Computed values

formula, space group, system, functional, remark, result, lab value
tetragonal NaB3, "P4/mbm, no. 127", -, an optimally tuned hybrid (PBE-based), -, theoretical Eg^dir − Eg (optimally tuned hybrid) 0.00 eV; tuned short-range Hartree–Fock exchange fraction 26.5 %; spread of the Wannier function used for tuning 2.09 Å², -
rhombohedral lanthanum aluminate, "R-3c, no. 167", -, DFT (r2SCAN), -, cell volume per atom 10.9 Å^3/atom, volume 11.05 Å³/atom (diffraction)
triclinic In4CdSb4Te, "P1, no. 1", -, r²SCAN+rVV10, -, crystallographic density Dx 5.66 g cm⁻³; E_hull (compound itself excluded from the hull) 30 meV atom⁻¹; cohesive energy (E_coh) 2.78 eV atom⁻¹, -
trigonal Nb6NaSe8, "P-3, no. 147", -, r²SCAN+rVV10, -, theoretical bandgap 0.00 eV, -
monoclinic InSbTe3, "P21/m, no. 11", -, r²SCAN+rVV10, -, shear modulus G 9 GPa; Young's modulus of elasticity 23 GPa, -
hexagonal GaNiZr, "P-62m, no. 189", -, r²SCAN+rVV10, -, shear modulus G 87 GPa; Young's modulus of elasticity 219 GPa, -
tetragonal In7Ag16YB8S32, "I-4, no. 82", -, hybrid DFT (HSE06), -, formation enthalpy -0.49 eV atom⁻¹, -
monoclinic Ni5Er2B4, "C2/m, no. 12", -, DFT (r2SCAN), 4f moments left out, net magnetic moment μ 0.00 μ_B/atom, -
tetragonal Pt6MnCr, "P4/mmm, no. 123", -, DFT (r2SCAN), -, formation enthalpy -0.42 eV atom⁻¹, -
orthorhombic Pd2YGe, "Pnma, no. 62", (211) surface, DFT (r2SCAN), -, vacuum work function 4.03 eV, -
cubic Mo7Ca8Sr8Ba8TeO48, "F-43m, no. 216", -, DFT (r2SCAN), -, cell volume per atom 14.4 Å^3/atom, -
orthorhombic GaCd2CuS4, "Pmn21, no. 31", -, hybrid DFT (HSE06), -, "theoretical smallest direct band-gap energy Eg,dir 1.95 eV; theoretical band gap with SOC 1.95 eV", -
johannsenite (MnCaSi2O6), -, (010) surface, r²SCAN+U, -, surface energy γ 0.96 J m⁻², -
monoclinic silica, "Cm, no. 8", Ga-on-Si substitution (GaSi), "r²SCAN, against HSE06's band edges", -, "acceptor ionisation energy (EA − EV) 3.03 eV; deepest defect transition level, from the nearer of the VBM and CBM 3.03 eV", -
tetragonal VSr8Ba23O32, "P4/mmm, no. 123", -, r²SCAN0, -, formation enthalpy -2.75 eV atom⁻¹, -
Tm3InN, Pm-3m, (111) surface, DFT (r2SCAN), -, vacuum work function 4.05 eV, -
hexagonal Al3Hf4C6, "P63/mmc, no. 194", -, DFT (r2SCAN), -, lowest formation energy of an AB + BA antisite defect pair 3.03 eV, -
orthorhombic CuSi, "Immm, no. 71", Co in dilute solid solution, DFT (r2SCAN), -, solution energy of Co -0.72 eV; solution energy of Co referenced to its chemical potential at saturation 0.48 eV; change in supercell volume due to one Co atom -4.2 Å3, -
As4Se3, Pnma, -, a fit to the RPA's screening (on r²SCAN's bands), -, screening wave vector 1.17 Å⁻¹, -
Zn5SeS4, I-4, -, r²SCAN+rVV10, -, cell volume per atom 19.9 Å^3/atom, -
tetragonal Pt4Hf, "I4/m, no. 87", -, DFT (r2SCAN), -, cell volume per atom 16.1 Å^3/atom, -
RbNaTe5, Cm, -, hybrid DFT (HSE06), -, theoretical bandgap 0.47 eV, -
Ca2CoGe2O7, P-421m, -, hybrid DFT (HSE06), -, "theoretical smallest direct band-gap energy Eg,dir 3.45 eV; crystallographic density Dx 3.97 g cm⁻³; E_hull (compound itself excluded from the hull) 41 meV atom⁻¹", -
Mg4Hg11VS16, Fmm2, -, r²SCAN+rVV10, -, shear modulus G 13 GPa; Young's modulus of elasticity 37 GPa, -